Calculated properties

Q: What does PBEsol give for Ge2 Ni3 Pt1 Si2 (Pm, monoclinic)?
A: The cell volume per atom is 13.3 Å3/atom.

Q: What does LAK give for Bi2 Ga1 In1 (R3m, rhombohedral) (+1.6% biaxial strain in the (0001) plane)?
A: The cell volume per atom is 39.3 Å3/atom.

Q: What does PET-OMAD-S (machine-learned potential) give for S1 Se1 Zn2 (P3m1, trigonal)?
A: The cell volume per atom is 20.8 Å3/atom.

Q: What does r²SCAN give for Fe1 Mg3 O8 Si2 (Pmc2$_{1}$, orthorhombic) (+2.25% uniaxial strain along [010])?
A: The cell volume per atom is 10.6 Å3/atom.

Task: estimate the PBE result for In1 S2 Ta1 (P-6m2, hexagonal).
Answer: cell volume per atom 21.5 Å3/atom

Task: estimate the LDA result for O4 Ta1 Y1 (I-4m2, tetragonal).
Answer: cell volume per atom 14.3 Å3/atom
Measurements on O4 Ta1 Y1 (P2/c) find a volume of 12.21 Å³/atom (diffraction).

Task: estimate the PBEsol result for Mo1 S3 (Pm-3m, cubic).
Answer: cell volume per atom 24.8 Å3/atom

Task: estimate the PBE result for Cu1 Li1 O6 Pt2 (R32, rhombohedral).
Answer: cell volume per atom 10.6 Å3/atom

Task: estimate the PBE result for Al1 C2 Ge1 Ti4 (P-6m2, hexagonal).
Answer: cell volume per atom 13.7 Å3/atom

Q: What does PET-OMat-S+D3(BJ) (machine-learned potential) give for Ga1 N1 (-1% uniaxial strain along [11-20])?
A: The cell volume per atom is 11.4 Å3/atom.
Experimentally, unstrained Ga1 N1 (P63mc) has a volume of 11.52 Å³/atom (diffraction).

Task: estimate the PET-OMat-S (machine-learned potential) result for Ga1 Mn3 N1 (Pm-3m, cubic) (-0.8% biaxial strain in the (001) plane).
Answer: cell volume per atom 10.7 Å3/atom
As measured, unstrained Ga1 Mn3 N1 (Pm-3m) has a volume of 11.85 Å³/atom (diffraction).

Q: What does revPBE give for Heusler AuCuZn$_{2}$ (Fm-3m, cubic)?
A: The cell volume per atom is 15.1 Å3/atom.
Experiment gives it a volume of 14.38 Å³/atom (diffraction).

Task: estimate the PBE result for Co1 Fe1 Mn1 (Fmm2, orthorhombic).
Answer: cell volume per atom 10.8 Å3/atom

Q: What does PBE give for antiperovskite Mn3GaC (Pm-3m) (spins alternating (111) planes)?
A: The cell volume per atom is 11.3 Å3/atom.
Measurements on Mn3GaC (Pm-3m) find a volume of 11.83 Å³/atom (diffraction).

Task: estimate the PBE result for N1 W1 (P6$_{3}$/mmc, hexagonal).
Answer: cell volume per atom 10.2 Å3/atom
When N1 W1 (P-6m2) is measured, the volume is 10.23 Å³/atom (diffraction).

Task: estimate the PET-OMat-S (machine-learned potential) result for CePdBi (F-43m).
Answer: cell volume per atom 26.9 Å3/atom

Q: What does PBEsol give for Ge5 Si4 Sn1 (I-4, tetragonal) (+1% uniaxial strain along [001])?
A: The cell volume per atom is 22.7 Å3/atom.

Q: What does PBEsol give for As1 Ga1 P1 Sb1 (Pmm2, orthorhombic)?
A: The cell volume per atom is 25.8 Å3/atom.

Q: What does PET-OMat-S (machine-learned potential) give for Ge2 Pb3 Te5 (R-3m, rhombohedral) (-1% biaxial strain in the (10-10) plane)?
A: The cell volume per atom is 31.6 Å3/atom.

Q: What does r²SCAN give for Cd3 Te4 Zn1 (P-43m, cubic)?
A: The cell volume per atom is 33.3 Å3/atom.

Task: estimate the WC result for alpha-WO$_{3}$ (P4/nmm, tetragonal) (+1.6% biaxial strain in the (001) plane).
Answer: cell volume per atom 14.2 Å3/atom
Experimentally, unstrained WO3 (P4/nmm) has a volume of 13.83 Å³/atom (diffraction).

Q: What does PBEsol give for Pt1 Te1 (P6$_{3}$/mmc, hexagonal)?
A: The cell volume per atom is 21.4 Å3/atom.
In experiments on it, the volume is 19.93 Å³/atom (diffraction).

Q: What does PBE give for Ba1 O9 Pb2 Sn3 (P4/mmm, tetragonal)?
A: The cell volume per atom is 14.1 Å3/atom.

Q: What does PBEsol give for NiAs-type NiTe?
A: The cell volume per atom is 17.7 Å3/atom.
Experimentally, it has a volume of 18.15 Å³/atom (diffraction).

Task: estimate the PBE result for Mo1 W1 (Cmmm, orthorhombic) (-1% biaxial strain in the (001) plane).
Answer: cell volume per atom 15.8 Å3/atom

Q: What does MACE-MPA-0 (machine-learned potential) give for TiSiO4 (P-421m)?
A: The cell volume per atom is 9.2 Å3/atom.

Q: What does PBEsol give for Nb2 O5 (Cmmm, orthorhombic) (+1% uniaxial strain along [001])?
A: The cell volume per atom is 13.9 Å3/atom.
Measurements on unstrained Nb2 O5 (C2/c) find a volume of 11.91 Å³/atom (diffraction).

Q: What does PBE+D3(BJ) give for Sc2Sb2Se3Te3 (Cm)?
A: The cell volume per atom is 27.5 Å3/atom.

Q: What does PET-OMat-S (machine-learned potential) give for Cr3 Ga2 V3 (Pmm2, orthorhombic)?
A: The cell volume per atom is 12.9 Å3/atom.

Task: estimate the PBEsol result for Th2CeO6 (Immm) (-0.8% uniaxial strain along [001]).
Answer: cell volume per atom 13.9 Å3/atom

Q: What does WC give for AuCuI2 (P3m1)?
A: The cell volume per atom is 30.4 Å3/atom.

Q: What does PBE give for Co5 Ge2 Si3 (P4/mmm, tetragonal) (+0.5% biaxial strain in the (001) plane)?
A: The cell volume per atom is 11.6 Å3/atom.